HSEsol predicts that Cd16Mg7BaSe16S8 [Pm, monoclinic] has a volume per atom of 26.6 A^3/atom. DFT (r2SCAN) predicts that SrLaNiRuO6 [Pc] has a volume per atom of 12.1 A^3/atom. r2SCAN+rVV10 gives ordered CdGeSb0.5P1.5 [C2, monoclinic] a volume per atom of 24.2 A^3/atom. In the lab, NbS (P-6m2) shows a volume of 15.55 Å³/atom (diffraction). DFT (r2SCAN) gives NbS [Fm-3m, cubic] a volume per atom of 16.5 A^3/atom. r2SCAN+rVV10 gives Zr2Sb2H [C2/m] a volume per atom of 19.2 A^3/atom. DFT (r2SCAN) predicts that Nb2Mg3O8 [C2/c, monoclinic] has a volume per atom of 11.0 A^3/atom. DFT (r2SCAN) predicts that In2Zn4O7 [P63/mmc, hexagonal] has a volume per atom of 12.6 A^3/atom. DFT (r2SCAN) gives RuMg3La [P21/m, monoclinic] a volume per atom of 23.2 A^3/atom. DFT (r2SCAN) predicts that GaSiO3 [I41/a, tetragonal] has a volume per atom of 15.7 A^3/atom. DFT (r2SCAN) predicts that In3CuPd2Er3 [P-62m, hexagonal] has a volume per atom of 20.8 A^3/atom. Experiment gives Bi2Ca (Cmcm) a volume of 30.82 Å³/atom (diffraction). r2SCAN+rVV10 predicts that Bi2Ca [C2/m, monoclinic] has a volume per atom of 33.7 A^3/atom. DFT (r2SCAN) predicts that SnTi2O6 [P-31m, trigonal] has a volume per atom of 10.8 A^3/atom. DFT (r2SCAN) gives Ac2InTe [P4/mmm] (no spin) a volume per atom of 39.1 A^3/atom. r2SCAN+rVV10 gives Nb2B [I4/mcm, tetragonal] a volume per atom of 13.7 A^3/atom. r2SCAN+rVV10 predicts that LiSbF4 [P213, cubic] has a volume per atom of 13.0 A^3/atom. In experiments on Li2ZnCl4 (Fd-3m), the volume is 19.77 Å³/atom (diffraction). DFT (r2SCAN) gives Li2ZnCl4 [Fd-3m] a volume per atom of 19.6 A^3/atom.